{"formula": "TiNbGe4", "sg": "C2", "case": "scandium dopant on a titanium site, 1/5 substitution", "xc": "DFT-r2SCAN", "density of states within about 0.4 eV of the Fermi energy [states/eV per atom]": 0.447}
{"formula": "CrCo(1 1 0) slab", "sg": "P4/mmm", "case": "3.5-Å-thick slab", "xc": "DFT-PBEsol", "remark": "doubtful", "density of states within about 0.2 eV of the Fermi energy [states/eV per atom]": 1.463}
{"formula": "Ag5CuGe2", "sg": "Pmm2", "xc": "vdW-DF", "density of states within about 0.4 eV of the Fermi energy [states/eV per atom]": 0.297}
{"formula": "t-ZrO2(1 0 1) slab", "case": "8.8-Å-thick slab", "xc": "DFT (LDA)", "CBM depth below vacuum [eV]": 3.41, "expt.": "ZrO2 (phase not stated): electron affinity 2.4 eV"}
{"formula": "YCl", "sg": "R-3m", "case": "two-dimensional (2D) nanosheet, 3 monolayers", "xc": "DFT (LDA)", "N(EF) [states/eV per atom]": 1.955}
{"formula": "Ta3Nb3CN5", "sg": "P4mm", "case": "selenium dopant on a nitrogen site (site 4 of 5), doped with 20% selenium", "xc": "WC", "density of states within about 0.4 eV of the Fermi energy [states/eV per atom]": 0.420}
{"formula": "Zr8CN7", "sg": "P-1", "case": "neutral Zr vacancy (site 2 of 4), 32-atom cell, from the pure elements", "xc": "DFT-PBE", "defect formation energy [eV]": 3.05}
{"formula": "β-Ga2O3", "xc": "DFT (LDA)", "V/N [Å3/atom]": 10.6, "expt.": "volume 10.44 Å³/atom (273 K, diffraction)"}
{"formula": "wurtzite AlP", "sg": "P6_3mc", "xc": "GFN1-xTB (tight binding)", "V/N [Å3/atom]": 21.5}
{"formula": "rock-salt PbSe(1 1 0) slab", "case": "8.6-Å-thick slab", "xc": "PBE+SOC", "remark": "doubtful: it includes the strain energy of another functional's geometry", "γ_surf [J m-2]": 0.30}
{"formula": "chalcopyrite AgInSe2", "sg": "I-42d", "case": "(110) surface, 6.4 Å film", "xc": "DFT (LDA)", "γ_surf [J m-2]": 0.42}
{"formula": "HgMg4S5", "sg": "Cm", "case": "P substituting for S (site 2 of 5), 1 in 15", "xc": "DFT-r2SCAN", "a [Å]": 6.992, "b lattice parameter [Å]": 4.040, "lattice constant c [Å]": 16.63, "mean dopant–neighbour distance over the 4 closest atoms [Å]": 2.461, "ΔV_atom/V_atom [%]": -0.033}
{"formula": "rock-salt HfC(0 0 1) slab", "sg": "Fm-3m", "case": "13.8-Å-thick slab", "xc": "SevenNet-l3i5 (machine-learned potential)", "γ_surf [J m-2]": 1.95, "expt.": "HfC (phase not stated): mean surface energy 2.13 J/m² (1723 K, multiphase equilibrium)"}
{"formula": "ordered CdHf0.5Ti0.5O3", "sg": "R3", "xc": "DFT-PBE", "V/N [Å3/atom]": 12.3}
{"formula": "monoclinic In2Ge2O7(1 1 0) slab", "case": "5.3-Å-thick slab", "xc": "SevenNet-l3i5 (machine-learned potential)", "γ_surf [J m-2]": 0.80}
{"formula": "YSc4N5", "sg": "I4/m", "xc": "MACE-MPA-0 (machine-learned potential)", "remark": "without LO-TO splitting", "ω_max(Γ) [cm-1]": 561}
{"formula": "B2NP(11-20) slab", "sg": "P3m1", "case": "7.2-Å-thick slab", "xc": "DFT-HSE06", "IP [eV]": 5.31}
{"formula": "LaNiBP", "sg": "P4/nmm", "xc": "DFT-PBEsol", "remark": "without LO-TO splitting", "ω_max(Γ) [cm-1]": 647}
{"formula": "MgScGaO4", "sg": "Imma", "case": "neutral gallium vacancy, pure-element reservoirs, 28-atom supercell", "xc": "SevenNet-l3i5 (machine-learned potential)", "defect formation energy [eV]": 8.04}
{"formula": "Ba2YTaO6", "sg": "Fm-3m", "case": "(110) surface, 9.0 Å film", "xc": "DFT-PBE", "mean nearest-neighbour distance [Å]": 2.164, "film thickness (nucleus to nucleus) [Å]": 8.587, "smallest interatomic separation [Å]": 1.869}
{"formula": "Si2N2O(0 1 0) slab", "sg": "Cmc2_1", "case": "5.5-Å-thick slab", "xc": "DFT-PBE", "remark": "doubtful: it includes the strain energy of another functional's geometry", "γ_surf [J m-2]": 2.02}
{"formula": "TiAl(11-20) slab", "sg": "P-6m2", "case": "5.8-Å-thick slab", "xc": "DFT-PBE", "WF [eV]": 3.44}
{"formula": "TaMnIrAl", "sg": "F-43m", "xc": "DFT-PBE", "remark": "doubtful: it includes the strain energy of another functional's geometry", "enthalpy of formation [eV per atom]": -0.56}
{"formula": "W2S3Se", "sg": "P3m1", "xc": "PBE+D3(BJ)", "a [Å]": 3.183, "lattice constant c [Å]": 12.30}
{"formula": "B20 CoSi(0 0 1) slab", "case": "17.7-Å-thick slab", "xc": "rVV10", "calculated band gap [eV]": 0.00}
{"formula": "clinoenstatite-type MgGeO3(0 0 1) slab", "case": "10.3-Å-thick slab", "xc": "DFT-PBE", "CBM depth below vacuum [eV]": 4.54}
{"formula": "ordered In0.5Ga0.5Se", "sg": "P3m1", "case": "two-dimensional (2D) nanosheet, 4 monolayers", "xc": "PET-OMat-S+D3(BJ) (machine-learned potential)", "cleavage energy Ecl [J m-2]": 0.34}
{"formula": "TiPS3", "sg": "R-3", "case": "two-dimensional (2D) nanosheet, 3 monolayers", "xc": "PBE+D3(BJ)", "remark": "doubtful", "largest local spin magnetic moment μ_spin [μB]": 0.478}
{"formula": "In3PAs2", "sg": "P3m1", "case": "Si substituting for P, 1 in 4", "xc": "PBE+D3(BJ)", "remark": "doubtful", "cell spin magnetic moment [μB]": 0.439, "largest local spin magnetic moment μ_spin [μB]": 0.035}
{"formula": "wurtzite GaAs", "sg": "P63mc", "case": "(10-10) surface, 13.9 Å film", "xc": "HSE06@PBE", "calculated band gap [eV]": 1.47, "expt.": "bulk GaAs (cubic, F-43m): band gap 1.35 eV"}
{"formula": "NbSi3C4", "sg": "P3m1", "case": "phosphorus dopant on a carbon site (site 2 of 4), 1/16 substitution", "xc": "DFT-PBEsol", "substitution energy E_sub [eV]": 0.47}
{"formula": "GeSi2N4(0 1 0) slab", "sg": "P2_1/m", "case": "7.5-Å-thick slab", "xc": "HSE06@PBE", "calculated direct gap Eg,dir [eV]": 2.177}